| compound | symmetry | system | functional | volume [Å^3/atom] | experiment |
|---|---|---|---|---|---|
| RbCl | Pm-3m | +3.6% uniaxial strain along [110] | PBE | 32.5 | unstrained RbCl (Fm-3m): volume 35.63 Å³/atom (diffraction) |